First-principles data

* Te in #221, at 4.5 GPa: r2SCAN meta-GGA volume per atom 30.2 Å3/atom [experimental value: Te (P3121) at ambient pressure: volume = 33.99 Å³/atom (diffraction)]
* F6 Mn1 Na1 Rh1 in #102: PBE+U volume per atom 13.6 Å3/atom
* BiTiO3 in Pm-3m: SCAN volume per atom 12.2 Å3/atom
* Cd1 Mg2 S4 Zn1 in #6: r2SCAN meta-GGA volume per atom 22.5 Å3/atom
* TiMo3S8 in P-6m2: vdW-DF-cx volume per atom 17.8 Å3/atom
* rock-salt VN in #225: GFN1-xTB (tight binding) volume per atom 8.3 Å3/atom [experimental value: volume = 8.77 Å³/atom (diffraction)]
* HfSi3O8 in Fmm2: PET-MAD-S 1.6+D3(BJ) (machine-learned potential) volume per atom 20.2 Å3/atom
* Ge1 O6 Si2 in #21, -1.6% biaxial strain in the (001) plane: DFT (PBE) volume per atom 14.7 Å3/atom
* hexagonal WO<sub>3</sub> in #191, at 20 GPa: DFT (PBEsol) volume per atom 13.7 Å3/atom [experimental value: WO3 (P6/mmm) at ambient pressure: volume = 14.99 Å³/atom (diffraction)]
* AlBAs2 in Amm2: PBE+D3(BJ) volume per atom 20.8 Å3/atom
* S3 Se1 V2 in #187: PBE+D3(BJ) volume per atom 17.1 Å3/atom
* WRe in Pm-3m: DFT (PBEsol) volume per atom 15.2 Å3/atom
* Co2 Fe5 In12 in #2: DFT (PBE) volume per atom 18.9 Å3/atom
* Cu2 F6 Li1 Sc1 in #225, at 6 GPa: DFT-LDA volume per atom 10.4 Å3/atom
* Ba1 P1 Pt1 in #198: PET-OMAD-S (machine-learned potential) volume per atom 23.0 Å3/atom
* Cd6 S2 Se3 Te1 in #5: DFT (PBE) volume per atom 29.7 Å3/atom
* Mo1 Nb1 Se4 in #8, -1.5% uniaxial strain along [100]: rev-vdW-DF2 volume per atom 20.6 Å3/atom
* W in #229: DFT-LDA volume per atom 15.4 Å3/atom [experimental value: volume = 15.85 Å³/atom (diffraction)]
* Ca2 Fe1 O6 Te1 in #225: SevenNet-l3i5 (machine-learned potential) volume per atom 12.9 Å3/atom
* Ga2 S1 Te1 in #166, -1% biaxial strain in the (10-10) plane: DFT (PBEsol) volume per atom 20.6 Å3/atom
* As1 In2 P1 in #156: PET-OMat-S+D3(BJ) (machine-learned potential) volume per atom 27.0 Å3/atom
* O4 Si1 Ti1 in #13: rigid-ion Morse (force field) (remark: doubtful: it relaxed to a cell whose proportions differ from the given one's by over 8%) volume per atom 10.3 Å3/atom
* Ge1 S4 Sn1 in #65: DFT (PBE) volume per atom 22.4 Å3/atom
* Au1 Fe1 Ni1 Pt1 in #47, at 4 GPa: DFT (PBE) volume per atom 13.9 Å3/atom